Simulation summary

Compound, Symmetry, System, Functional, Remark, Result, experimental value
hexagonal Ca2Hg2CTe, P-6, -, MACE-MPA-0 (machine-learned potential), -, ΔHf -0.03 eV per atom, -
NaCl-type silver chloride, -, (001)-plane biaxial strain: +1%, DFT (PBE), -, mean atomic volume 22.2 A^3/atom, unstrained AgCl (Fm-3m): volume 21.33 Å³/atom (diffraction)
gamma-TiCu, P4/nmm, -, DFT (PBE), -, mean atomic volume 14.4 A^3/atom, volume 14.22 Å³/atom (diffraction)
tetragonal ordered Hf0.5Zr0.5O2, P-4m2, uniaxial [110] strain of -0.8%, DFT (PBEsol), -, static k value 50.7, "Hf0.5Zr0.5O2 (alloy, Pca21): static permittivity 36 (10 nm film, 1 kHz, zero bias, oxygen-rich (10 s ozone dose), ferroelectric, small-signal capacitance)"
monoclinic InSc5N6, Cm, -, mBJ, -, conduction-band effective mass 0.72 m_0, -
paraelectric lithium niobate, -, -, DFT (PBE), -, ΔHf -2.53 eV per atom, "LiNbO3 (hexagonal, R3c): formation enthalpy -1365.2 kJ/mol (298 K)"
orthorhombic ordered Sn0.25Ge0.25Si0.5O2, Cmmm, -, r2SCAN meta-GGA, -, bulk elastic modulus 268 GPa, -
TaNbN2, P-6, +2% uniaxial strain along [0001], DFT (PBE), -, mean atomic volume 11.7 A^3/atom, -
cubic perovskite SrNbO3, Pm-3m, "+1% biaxial strain in the (001) plane, other dimensions held", DFT (PBE), -, ⟨dNN⟩ 2.210 Å; minimum distance from Sr to its nearest neighbors 2.886 Å; d_max from Sr to its first coordination shell 2.901 Å, -
tetragonal Pb2Ru2O5, P4/mmm, -, DFT (PBEsol), -, mean atomic volume 13.4 A^3/atom, -
chalcopyrite magnesium silicon nitride, -, (001)-plane biaxial strain: -3.6%, r2SCAN meta-GGA, -, relative change in the (001) interplanar spacing 5.122 %, -
2H-aluminum phosphide, -, -, HSE06 hybrid DFT, -, theoretical bandgap energy 2.87 eV, "AlP (phase not stated): band gap 2.5 eV (indirect, at low temperature)"
Zn3HgTe4, Amm2, Ima2 order, MACE-MPA-0 (machine-learned potential), -, mean atomic volume 31.5 A^3/atom, -
rhombohedral InBP2, R3m, 4.5 GPa, PBE+D3, -, electronic density of states at the Fermi level N(EF) 0.134 states/eV per atom, -
trigonal SnSi5C6, P3m1, -, GFN1-xTB (tight binding), -, mean atomic volume 11.6 A^3/atom, -
WSeTe, -, sheet, r2SCAN meta-GGA, without LO-TO splitting, maximum zone-center phonon frequency (no LO-TO splitting) 282 cm^-1, -
monoclinic ordered SnS0.25Se0.25Te1.5, Pm, -, r²SCAN+rVV10, -, average DOS within approximately ±0.4 eV of the Fermi level 0.479 states/eV per atom, -
trigonal TaWSe3Te, P3m1, -, rVV10, -, average DOS within approximately ±0.2 eV of the Fermi level 0.497 states/eV per atom, -
SnGeSe2, R-3m, +0.75% uniaxial strain along [1-100], PET-OMAD-S (machine-learned potential), -, mean atomic volume 23.8 A^3/atom, -
Mn2SeTe, P-6m2, +2.4% biaxial strain in the (0001) plane, DFT (PBE), -, mean atomic volume 21.7 A^3/atom, -
rhombohedral CdMnS2, R3m, -, DFT (PBE), not the ground state, mean atomic volume 24.1 A^3/atom, -
B2 NiMn, Pm-3m, +1% biaxial strain in the (001) plane, MEAM (force field), -, E_strained − E_unstrained -1.517 meV/atom; half-trace of the in-plane stress tensor (compression negative) -1.588 GPa, -
CsCl-type CsAu, Pm-3m, -1.2% uniaxial strain along [001], PBE+D4, -, mean atomic volume 39.9 A^3/atom, unstrained CsAu (Pm-3m): volume 38.71 Å³/atom (diffraction)
orthorhombic Sc4Zr2Ni2In, Immm, -, DFT (PBE), -, ΔHf -0.33 eV per atom, -
monoclinic chromium(II) fluoride, P21/c, -, PBEsol+U, -, largest single-site spin moment (m_max) 3.110 μ_B, "ordered moment 3.96 μB (distorted rutile, for Cr)"
monoclinic Mg2CdO3, C2/m, (100)-plane biaxial strain: +0.75%, DFT-LDA, -, mean atomic volume 10.5 A^3/atom, -
HfSnZr2Te8, -, sheet, AM05, -, ΔHf -0.63 eV per atom, -
trigonal AgInPCl, P3m1, (10-10)-plane biaxial strain: +1.5%, DFT (PBE), -, mean atomic volume 27.7 A^3/atom, -
tetragonal ordered CoGa0.5Al0.5, P4/mmm, -, AM05, -, frequency of the lowest Γ-point optical mode (negative values denote imaginary frequencies) 195.5 cm^-1, -
hexagonal ordered Ru2Ge0.5Si0.5, P-6m2, -, AM05, -, average DOS within approximately ±0.2 eV of the Fermi level 1.390 states/eV per atom; spin polarization near EF -24.20 %; largest single-site spin moment (m_max) 0.519 μ_B, -
alpha-quartz-type gallium arsenate, P3121, -, DFT (PBEsol), -, mean atomic volume 13.8 A^3/atom, "volume 13.63 Å³/atom (293 K, diffraction)"
hexagonal KSn2AsBr2, P-6m2, shear strain of +3.6% between the [0001] and [11-20] directions, rev-vdW-DF2, -, E_strained − E_unstrained 2.307 meV/atom; shearing stress (τ) 0.661 GPa, -